Crystal & Symmetry & Method & Result & measured \\
\hline
AlLaH6 & R-3m & r²SCAN & frequency of the highest optical mode at q = 0 neglecting LO–TO splitting 1686 cm-1; lowest optic-mode frequency ω_opt,min -144 cm-1 & - \\
SbIO6 & R-3 & r²SCAN & frequency of the highest optical mode at q = 0 neglecting LO–TO splitting 830 cm-1; ν (strongest Raman line) 326 cm-1; absolute Raman efficiency of the dominant line at wavenumbers greater than 50 cm⁻¹ 1139.8 10⁻⁹ per cm and steradian; combined scattering efficiency of all Raman peaks above 50 cm⁻¹ (longitudinal optical phonons omitted) 1575.2 10⁻⁹ per cm and steradian; contribution of the strongest Raman mode to the total peak area above 50 cm⁻¹ (without longitudinal optical modes) 72 % & - \\
2H-NiBaO3 & - & r2SCAN+U & frequency of the highest optical mode at q = 0 neglecting LO–TO splitting 647 cm-1; ν (strongest Raman line) 642 cm-1; absolute Raman efficiency of the dominant line at wavenumbers greater than 50 cm⁻¹ 1696.6 10⁻⁹ per cm and steradian; combined scattering efficiency of all Raman peaks above 50 cm⁻¹ (longitudinal optical phonons omitted) 3236.4 10⁻⁹ per cm and steradian; contribution of the strongest Raman mode to the total peak area above 50 cm⁻¹ (without longitudinal optical modes) 52 % & - \\
ilmenite-type TiCdO3 & - & r²SCAN & frequency of the highest optical mode at q = 0 neglecting LO–TO splitting 693 cm-1; position of the strongest Raman peak between 120 and 400 cm⁻¹ 318 cm-1; Raman efficiency of the most intense line between 120 and 400 cm⁻¹ 581.5 10⁻⁹ per cm and steradian; total Raman efficiency S_tot in the 120–400 cm⁻¹ window without LO lines 1352.2 10⁻⁹ per cm and steradian; peak area of the strongest Raman mode in the 120–400 cm⁻¹ region normalized to the area of the entire spectrum 27 % & highest zone-centre phonon 694 cm⁻¹ (powder, Raman spectroscopy) \\